First-principles data

Co1 Fe1 Mn1 Ni2 (Pc, monoclinic), (2,2) superlattice
functional: RPBE
magnetic moment per atom: 1.75 μB/atom

Cd1 Hg1 S4 Zn2 (P3m1, trigonal), (2,2) superlattice
functional: DFT (PBEsol)
E_f: -0.59 eV/atom

WSTe, sheet, two layers, parallel, S over W
functional: DFT (LDA)
remark: doubtful
electron affinity: 3.27 eV

HfGeO4 (Cmmm)
functional: SevenNet-l3i5 (machine-learned potential)
bulk modulus K: 210 GPa
expt.: HfGeO4 (I41/a): bulk modulus 242 GPa (high-pressure angle-dispersive powder X-ray diffraction)

Sn1 Te2 Zn1, sheet, bilayer, 180° twist, Te on top of Te
functional: PBEsol+D3
remark: doubtful
electron affinity: 5.32 eV

B2 cesium iodide
functional: DFT (PBEsol)
calculated bandgap energy: 3.84 eV
expt.: band gap 6.3 eV (B2 (CsCl-type))

ordered Sn₀.₁₂₅Ge₀.₁₂₅Si₀.₇₅ (P3m1, trigonal), (3,3) superlattice
functional: DFT (PBEsol)
D_calc: 3.412 g/cm3
average nearest-neighbor distance: 2.391 angstrom
unit cell dimension a: 3.935 angstrom
c-axis lattice parameter: 39.18 angstrom
average distance from Sn to its 4 nearest neighbors: 2.524 angstrom
average distance from Ge to its 4 nearest neighbors: 2.411 angstrom

Cu1 O2 Sr2 Te1 (P4/mmm, tetragonal)
functional: PBE+U
mean density of states in a window of roughly ±0.4 eV centred on EF: 0.265 states/eV per atom

molybdenum ditelluride, sheet, two monolayers in the same orientation, tellurium above tellurium
functional: HSE06@PBE
ionization potential: 4.93 eV

WGeSi (I4mm)
functional: DFT (PBE)
D_calc: 10.82 g/cm3
average nearest-neighbor distance: 2.650 angstrom
unit cell dimension a: 3.287 angstrom
c-axis lattice parameter: 8.086 angstrom
average distance from W to its 10 nearest neighbors: 2.684 angstrom

Ca3La3Pb2 (R-3m), 2 + 2 superlattice
functional: PET-MAD-S 1.6 (machine-learned potential)
V/N: 32.9 Å3/atom

Cu2 Pd1 Sn1 (Pmn2₁, orthorhombic)
functional: PET-OMat-S (machine-learned potential)
shear modulus (VRH average): 37.74 GPa
isotropic Young's modulus in the Voigt–Reuss–Hill (VRH) scheme: 102.7 GPa
highest zone-center phonon frequency of the computed cell: 201.7 cm^-1
Voigt-Reuss-Hill Poisson ratio ν_VRH: 0.360
speed of sound (longitudinal, polycrystalline): 4.225 km s⁻¹
polycrystalline shear wave velocity: 1.974 km s⁻¹

S3 Se4 Sn4 Te1 (P3m1, trigonal)
functional: rev-vdW-DF2
V/N: 25.7 Å3/atom

Al1 La1 Pt2 Si1 (P4/nmm, tetragonal)
functional: DFT (LDA)
mean density of states in a window of roughly ±0.4 eV centred on EF: 0.552 states/eV per atom

BeFeNiSi (F-43m)
functional: DFT (PBEsol)
mean density of states in a window of roughly ±0.4 eV centred on EF: 0.459 states/eV per atom

Cd3HgSe2Te2 (P3m1)
functional: PBEsol0
calculated bandgap energy: 0.97 eV

As1 Bi1 Se2 Te1, sheet, bilayer, 180° twist, Te on top of Se
functional: HSEsol
calculated smallest valence-to-conduction band gap at the same k-point: 1.028 eV

ordered In₀.₅Ga₀.₅S, sheet, bilayer, 180° twist, S on top of In
functional: DFT (r2SCAN)
calculated bandgap energy: 1.89 eV

palladium
functional: DFT (PBEsol)
remark: doubtful
mean density of states in a window of roughly ±0.4 eV centred on EF: 1.626 states/eV per atom

Ir1 Re3 (I4/mmm, tetragonal)
functional: SCAN
mean density of states in a window of roughly ±0.4 eV centred on EF: 0.704 states/eV per atom

ZrSnS4 (Cmmm)
functional: DFT (PBEsol)
V/N: 22.7 Å3/atom

tin disulfide, sheet, bilayer, 180° twist, S on top of Sn
functional: PBE+D3(BJ)
electron affinity: 5.30 eV

ordered Mg₀.₅Zn₀.₅O (P6̄m2, hexagonal)
functional: DFT (PBEsol)
V/N: 11.2 Å3/atom

Ga1 In1 S1 Te1, sheet
functional: DFT (LDA)
remark: doubtful: it includes the strain energy of another functional's geometry
E_f: -0.40 eV/atom